Sm2SbO2 [I4/mmm] | DFT-PBEsol | lattice constant a: 3.878 Å | lattice constant c: 13.44 Å | density: 7.469 g/cm³ | mean distance to the nearest neighbour: 2.507 Å | shortest distance between two atoms: 2.253 Å; vs experiment: a = 3.922 Å (single crystal, 293 K, single-crystal X-ray diffraction)
thoreaulite (Ta2SnO6), gallium at the tin position (Ga_Sn), on 1 of 4 sublattice sites | LMBJ | net spin moment of the cell: 1 μB | largest spin moment on one atom: 0.466 μB
Mg3ZnGa4 [No. 2], neutral antisite magnesium on the gallium sublattice (Mg_Ga), 32-atom host supercell | DFT-HSE06 | density of states within about 0.4 eV of the Fermi level: 0.298 states/eV per atom
PbCdSnS3 (11-20) surface [No. 156], 6.0 Å thick film | DFT-PBEsol | ionization energy: 4.69 eV